| formula | symmetry | system | experiment | theory | result |
|---|---|---|---|---|---|
| CuAsO₄ | Cmmm, #65 | - | - | r2SCAN+U+rVV10 | magnetic moment per atom 0.0 μ_B/atom |
| VCs₃Se₄ | Pnma, #62 | - | - | DFT-HSE06 | calculated energy band gap 2.4 eV |
| ZrHf₂InRb₃CsSbO₁₂ | P3m1, #156 | - | - | DFT-r2SCAN | magnetic moment per atom 0.0 μ_B/atom |
| trizinc diborate | Pnnm, #58 | (011) slab | - | HSE06, as a correction to r2SCAN+rVV10 | IP (HSE06) 7.13 eV; electron affinity (EA) from the HSE06 hybrid functional 2.33 eV |
| SnCuNaTeSe | Pnma, #62 | (100) slab | - | DFT-r2SCAN | surface energy σ 0.2 J/m^2 |
| NaLa(O2)2 | I41/amd | - | - | DFT-HSE06 | calculated direct band gap 5.10 eV |
| Be₃ZnTe₄ | P3m1, #156 | - | - | DD-r2SCANH with spin-orbit coupling | calculated energy band gap 2.4 eV |
| ReW₃Zr₂ | R3̄m, #166 | (101̄4) slab | - | DFT-r2SCAN | surface energy σ 3.2 J/m^2 |
| MgLi₂SiTe₂Se₂ | P1, #1 | - | - | the study of doping limits (r2SCAN+rVV10, against HSE06's band edges) | p-type dopability limit above the valence band edge 0.74 eV; n-type doping limit below the CBM 1.50 eV; lesser of the p-type doping limit above E_V and the n-type doping limit below E_C 0.74 eV |
| NbB₃O₇ | Cmm2, #35 | - | - | DFT-HSE06 | calculated energy band gap 4.3 eV |
| AlOs₂Re₂W₂V₃ | I4/mmm, #139 | - | - | DFT-r2SCAN | mean atomic volume 14 Å3/atom |
| Al2Te2Se | Cc | - | - | DFT-HSE06 | calculated energy band gap 2.7 eV |
| CsZn4Al5Te12 | P1 | - | - | r2SCAN+rVV10 | magnetic moment per atom 0.0 μ_B/atom |
| AgRbGeF₆ | P6₃mc, #186 | - | - | DFT-HSE06 | formation energy from the elements -2.4 eV atom⁻¹ |
| IrPd₂O₆ | P4₂/mnm, #136 | (211) slab | - | DFT-PBEsol | surface energy σ 1.2 J/m^2 |
| GaNbTi₃Ge₇ | C2, #5 | (112̄) slab | - | DFT-r2SCAN | surface energy σ 1.4 J/m^2 |
| AgCrSe2 | R3m | - | volume = 20.66 Å³/atom (4 K, diffraction) | DFT-r2SCAN | mean atomic volume 21 Å3/atom |
| Ni₃Mg₂Ge | R3̄m, #166 | - | - | DFT-r2SCAN | K_0 132 GPa |
| V₂SrF₁₂ | P2₁, #4 | - | - | r2SCAN+U+rVV10 | K_0 18 GPa |
| CdHgO₂ | C2/m, #12 | - | - | HSE06+D3 | calculated direct band gap 2.09 eV; calculated electronic band gap E_g with SOC included 2.09 eV; crystal density 9.50 g cm⁻³; energy above the convex hull of competing phases -10 meV/atom |
| zirconium trisulphide | P2₁/m, #11 | - | - | r2SCAN+rVV10 | mean atomic volume 21 Å3/atom |
| TaAg₃F₈ | C2/c, #15 | - | - | DFT-HSE06 | calculated direct band gap 4.14 eV |
| zirconium monotelluride | I4₁md, #109 | (105) slab | - | r2SCAN+rVV10 | surface energy σ 1.4 J/m^2 |
| Nb₃CsO₆ | P6̄2m, #189 | - | - | r2SCAN+rVV10 | K_0 85 GPa |
| In₂Fe₅Ti₆ | R3̄m, #166 | - | - | DFT-r2SCAN | mean atomic volume 15 Å3/atom |
| Mo₄Cu₂O₁₃ | P1̄, #2 | (100) slab | - | DFT-r2SCAN | surface energy σ 0.3 J/m^2 |
| HfCeO₄ | Fd3̄m, #227 | - | - | DFT-r2SCAN | crystal density 8.79 g cm⁻³; energy above the convex hull of competing phases 88 meV/atom; atomisation energy per atom 7.29 eV atom⁻¹ |
| antifluorite rubidium(I) oxide | - | - | volume = 25.52 Å³/atom (diffraction) | DFT-r2SCAN | mean atomic volume 26 Å3/atom |
| LiMgSb | P63mc | interstitial H | - | r2SCAN+rVV10 | interstitial hydrogen binding energy -1.21 eV; effective volume of one added hydrogen atom -4.5 Å^3; change in total magnetic moment of the cell on adding one H atom 0.00 μB |
| Ni₇Mo₃Ta₂P₁₁S₂ | P3m1, #156 | - | - | DFT-r2SCAN | magnetic moment per atom 0.0 μ_B/atom |
| AlCd₂LiSiP₄ | C2, #5 | (120) slab | - | DFT-r2SCAN | surface energy σ 0.7 J/m^2 |
| PdBi3 | P-3m1 | - | - | DFT-r2SCAN | magnetic moment per atom 0.0 μ_B/atom |